DFT results

With PBEsol, we obtain for the Sr-Cu-Ga compound SrCuGa in P4/nmm (lattice fixed to that of SrRhGa) a density of states N(E) averaged over approximately EF ± 0.2 eV of 0.702 states/eV per atom, a Drude plasma energy ħω_p averaged over directions of 4.216 eV, an unscreened plasma energy in the basal plane of 4.852 eV, a free-carrier plasma energy in the c direction of 2.499 eV, a product of resistivity and electron mean free path, averaged over directions of 14.19 10⁻¹⁶ Ω m² and a ρλ figure of merit for basal-plane transport of 10.63 10⁻¹⁶ Ω m².
With HSE06, we obtain for BaS in R3m (on the lattice of SrS) a calculated lowest direct band-gap energy E_dir of 3.170 eV. Measurements on unstrained BaS (NaCl structure, Fm-3m) find a smallest direct gap of 3.94 eV (2 K, at X).
With r²SCAN+rVV10, we obtain for Heusler NbRu2Al (under uniaxial strain of +1% in the [111] direction) a density of states N(E) averaged over approximately EF ± 0.2 eV of 0.046 states/eV per atom, an elastic strain energy of 1.383 meV/atom and a uniaxial tensile stress (negative in compression) of 3.253 GPa.
With PBEsol, we obtain for the lead hafnium zirconium oxide Pb2HfZrO6 in P1 (under 3 GPa pressure) a lowest ω_opt(Γ) (< 0 if imaginary) of 19.30 cm⁻¹.
Calculations on the lithium vanadium telluride Li3VTe4 in P-43m with PBEsol+DMFT yield a maximum dynamically screened moment of a d shell in the paramagnetic state of 0.000 μB and a largest equal-time local magnetic moment of any d shell of 1.788 μB.
Calculations on Cd4HgTe5 in R3m (at 8 GPa) with r2SCAN yield an average volume per atom of 30.6 Å³ per atom.
With PET-OMAD-S (machine-learned potential), we obtain for the vanadium hafnium tantalum carbide VHfTaC3 in P-3m1 a formation energy from the elements of -0.73 eV per atom.
Calculations on AgNiP in I4/mmm with PET-OMat-S (machine-learned potential) yield a formation energy from the elements of -0.12 eV per atom.
With AM05, we obtain for the Ta-Cu compound Ta3Cu2 in I4/mmm (under 4 GPa pressure) an average volume per atom of 15.0 Å³ per atom.
With r2SCAN, we obtain for Ca2ZnCd3Ga2Al2 in C2 (+2.25% shear strain between [001] and [010]) a density of states N(E) averaged over approximately EF ± 0.2 eV of 0.315 states/eV per atom, an elastic strain energy of 0.957 meV/atom and a σ_shear of 0.691 GPa.
With PBEsol, we obtain for Mg2HgZn2Te5 in I-4m2 (at 1.5 GPa) (remark: doubtful) a static εr of 11.5.
With PBEsol, we obtain for Hf2ZrPt3Zn3 in Amm2 a calculated band gap of 0.00 eV.
With r2SCAN, we obtain for the Ca-Co-Au compound Ca2Co3Au in R-3m ((10-10) in-plane biaxial strain of +2%, no out-of-plane cell relaxation) a density of states N(E) averaged over approximately EF ± 0.2 eV of 0.577 states/eV per atom, a spin polarisation near the Fermi level of -55.36 %, a maximum site-projected spin moment of 1.728 μB, an elastic strain energy of 7.593 meV/atom and a mean in-plane normal stress in the tension-positive convention of 3.310 GPa.
With r2SCAN, we obtain for the cesium sodium lanthanum bromide CsNa2LaBr6 in R3 a static εr of 6.4.
Calculations on cubic cadmium telluride with AM05 yield an average volume per atom of 35.2 Å³ per atom. In experiments on it, the volume is 34.01 Å³/atom (diffraction).
With PBEsol, we obtain for the Co-Cu-Al compound Co3CuAl2 in P4mm a density of states N(E) averaged over approximately EF ± 0.4 eV of 0.828 states/eV per atom, a spin polarisation near the Fermi level of -33.98 % and a maximum site-projected spin moment of 1.399 μB.
With PBEsol, we obtain for L21 MnFe2Ga (remark: not the ground state) a formation energy from the elements of -0.13 eV per atom.
Calculations on the Ta-Nb-Zn compound TaNb6Zn in Pm-3 with PBEsol+DMFT yield a maximum dynamically screened moment of a d shell in the paramagnetic state of 0.126 μB, a largest equal-time local magnetic moment of any d shell of 1.752 μB and a ratio of the quasiparticle effective mass to the band mass of 1.110.
Calculations on the hafnium gold silicide HfAu4Si in Cmmm with PET-MAD-S 1.6 (machine-learned potential) (remark: without LO-TO splitting) yield a top zone-centre optical mode of 155 cm⁻¹.
With MACE-MPA-0 (machine-learned potential), we obtain for MgB2GeO6 in R-3 (+4.5% biaxial strain in the (11-20) plane) an elastic strain energy of 32.81 meV/atom and a mean in-plane normal stress in the tension-positive convention of 11.39 GPa.
With HISS, we obtain for the cadmium mercury zinc telluride Cd3HgZn2Te6 in Cm (biaxial ε∥ = +1%, (100) plane) a calculated lowest direct band-gap energy E_dir of 1.666 eV, an elastic strain energy of 1.061 meV/atom and a mean in-plane normal stress in the tension-positive convention of 0.519 GPa.
Calculations on MgHgBe2Te4 in P3m1 with PET-MAD-S 1.6 (machine-learned potential) yield a bulk modulus B of 44 GPa.
With rev-vdW-DF2, we obtain for 1T-palladium ditelluride (under uniaxial strain of +1% in the [11-20] direction) (remark: without LO-TO splitting) a top zone-centre optical mode of 178 cm⁻¹.
With EAM (force field), we obtain for Pd2Ni in I4/mmm (+3% uniaxial strain along [001], other dimensions held) an elastic strain energy of 7.439 meV/atom and a uniaxial tensile stress (negative in compression) of 5.718 GPa.